* spinel silicon nitride: DFT-PBE (remark: doubtful: it includes the strain energy of another functional's geometry) formation energy per atom -0.87 eV per atom [experiment: formation enthalpy -776 kJ/mol (powder, oxide melt drop solution calorimetry)]
* rhombohedral YLuSbBi (space group R3m): MACE-MPA-0 (machine-learned potential) formation energy per atom -0.96 eV per atom
* cubic Ni3Eu3Sb4 (space group I-43d): PBE+U formation energy per atom -0.53 eV per atom
* tetragonal VNa2SiO5 (space group P4/nmm): PBE+U formation energy per atom -2.66 eV per atom
* trigonal TaSi3C4 (space group P3m1): DFT-PBE formation energy per atom -0.12 eV per atom
* orthorhombic SnInAg6 (space group Pmm2): DFT-PBE formation energy per atom 0.06 eV per atom
* orthorhombic PtFe2MnB2 (space group Cmm2): SevenNet-l3i5 (machine-learned potential) formation energy per atom -0.26 eV per atom
* chalcopyrite lithium indium telluride: PET-OMat-S (machine-learned potential) formation energy per atom -0.65 eV per atom
* Sr2SnTiO6 (space group P4/mmm): DFT-PBEsol formation energy per atom -2.79 eV per atom
* tetragonal Pb3PtSe3Te (space group P4/mmm): PET-OMat-S (machine-learned potential) formation energy per atom -0.22 eV per atom
* trigonal WTaC2 (space group P3m1): DFT-PBEsol formation energy per atom 0.32 eV per atom
* orthorhombic TiZr2O6 (space group Immm): DFT-PBEsol formation energy per atom -3.29 eV per atom
* tetragonal HgCd2SeTe2 (space group I-4m2): MACE-MPA-0 (machine-learned potential) formation energy per atom -0.43 eV per atom
* tetragonal ZnLiH2 (space group P4/mmm): LAK formation energy per atom 0.00 eV per atom
* monoclinic cadmium metastannate (CdSnO3) (space group C2/m): DFT-PBEsol formation energy per atom -1.42 eV per atom
* orthorhombic VTi3Si4 (space group Pmmm): r²SCAN+rVV10 formation energy per atom -0.49 eV per atom
* cubic LaTiSr2O6 (space group Fm-3m): MACE-MPA-0 (machine-learned potential) formation energy per atom -2.93 eV per atom
* hexagonal Pd2FeCrP2 (space group P-62m): DFT-PBE formation energy per atom -0.27 eV per atom
* Ge2Ga2Te5 (space group P-3m1): DFT (LDA) formation energy per atom -0.13 eV per atom
* trigonal Ta2Si3C5 (space group P3m1): rev-vdW-DF2 (remark: doubtful: it includes the strain energy of another functional's geometry) formation energy per atom -0.09 eV per atom
* tetragonal barium tritelluride (BaTe3) (space group P-421m): DFT (r2SCAN) (remark: doubtful: it includes the strain energy of another functional's geometry) formation energy per atom -1.02 eV per atom
* orthorhombic palladium monogermanide (PdGe) (space group Pmma): DFT-PBEsol formation energy per atom -0.14 eV per atom
* B4N3As (space group Pmm2): PBE+D3(BJ) formation energy per atom -0.22 eV per atom
* trigonal B2CO (space group P3m1): rev-vdW-DF2 formation energy per atom -0.83 eV per atom